Calculated properties

| formula | symmetry | system | functional | remark | result | experiment |
|---|---|---|---|---|---|---|
| α-molybdenum disilicide | I4/mmm, tetragonal | 3 GPa | DFT-PBEsol | - | DOS near E<sub>F</sub> (about ±0.2 eV) 0.087 states/eV per atom | - |
| B1 indium nitride | - | cell parameters taken from HfN | DFT-PBE | - | VRH Poisson's ratio 0.285; v<sub>L</sub> (polycrystal) 6.938 km/s; transverse sound velocity v<sub>t</sub> of the polycrystalline aggregate 3.804 km/s; Debye temperature derived from elastic moduli 557.0 K | unstrained InN (P63mc): Debye temperature 660 K (298 K) |
| CdHgS2 | P3m1 | - | DFT-PBE | - | lowest zone-centre optic mode frequency (negative when imaginary) 31.93 1/cm | - |
| NbMoN<sub>2</sub> | P-3m1, trigonal | - | PET-OMat-S (machine-learned potential) | - | formation energy per atom -0.7 eV/atom | - |
| MgCr<sub>2</sub>O<sub>4</sub> (magnesium chromite) | I4<sub>1</sub>/amd, tetragonal | +2% isotropic strain within the (001) plane | DFT-r2SCAN | - | a-axis length 6.044 angstrom; lattice constant c 8.033 angstrom; mass per unit volume 4.353 g cm⁻³; average nearest-neighbour interatomic distance 1.983 angstrom; shortest Mg–neighbor distance in the first coordination shell 1.977 angstrom; largest Mg–ligand distance in the first coordination shell 1.977 angstrom | unstrained MgCr2O4 (Fd-3m): density 4.39 g/cm³ (293 K); unstrained MgCr2O4 (I41/amd): a = 5.892, c = 8.317 Å (diffraction) |
| Zr2TiMoN4 | I-4m2 | +1% biaxial strain in the (001) plane | DFT-r2SCAN | - | DOS near E<sub>F</sub> (about ±0.2 eV) 0.558 states/eV per atom; strain-induced change in total energy 4.282 meV per atom; average in-plane stress (σ<sub>xx</sub> + σ<sub>yy</sub>)/2 (tensile > 0) 6.067 GPa | - |
| Al4SbP3 | P-43m | +2% uniaxial strain along [001] | AM05 | without LO-TO splitting | highest-frequency Γ mode without LO–TO splitting 400 1/cm | - |
| CuGaTe<sub>2</sub> (copper gallium telluride) | R-3m, rhombohedral | - | PET-OMAD-S (machine-learned potential) | - | average volume per atom 22 Å³ per atom | - |
| Sb<sub>2</sub>Se<sub>2</sub>Te | R-3m, rhombohedral | - | PET-MAD-S 1.6+D3(BJ) (machine-learned potential) | - | lowest zone-centre optic mode frequency (negative when imaginary) 59.44 1/cm | - |
| Fe2NiZn | P4/mmm | - | DFT-PBEsol | - | DOS near E<sub>F</sub> (about ±0.2 eV) 0.658 states/eV per atom; mean Fermi velocity ⟨v<sub>F</sub>⟩ 3.720 10⁵ m/s; spin polarization P close to the Fermi level -32.27 %; max. atomic spin moment m<sub>s</sub> 2.412 μ_B | - |
| Zr<sub>2</sub>SiN<sub>4</sub> | Imma, orthorhombic | - | PET-OMat-S (machine-learned potential) | - | lowest zone-centre optic mode frequency (negative when imaginary) -220.6 1/cm | - |
| InGa<sub>5</sub>P<sub>2</sub>As<sub>4</sub> | Pm, monoclinic | - | PET-OMAD-S (machine-learned potential) | - | lowest zone-centre optic mode frequency (negative when imaginary) 48.77 1/cm | - |
| HgFeAl4Se8 | F-43m | - | DFT-PBEsol | - | a-axis length 10.68 angstrom; mass per unit volume 5.434 g cm⁻³; average nearest-neighbour interatomic distance 2.508 angstrom; shortest Hg–neighbor distance in the first coordination shell 2.572 angstrom; largest Hg–ligand distance in the first coordination shell 2.572 angstrom | - |
| MnFeTe<sub>2</sub> | P-3m1, trigonal | - | DFT-PBE | doubtful | DOS near E<sub>F</sub> (about ±0.2 eV) 0.474 states/eV per atom; spin polarization P close to the Fermi level 39.55 % | - |
| ScTaV<sub>2</sub>Re<sub>2</sub> | Imm2, orthorhombic | 8 GPa | WC | - | computed band-gap energy 0.0 eV | - |
| Pb<sub>7</sub>S<sub>6</sub>Se | C2/m, monoclinic | +2% [001] uniaxial strain, lateral dimensions fixed | DFT-PBEsol | - | strain-induced change in total energy 2.721 meV per atom; axial stress under uniaxial loading (tensile positive) 1.659 GPa | - |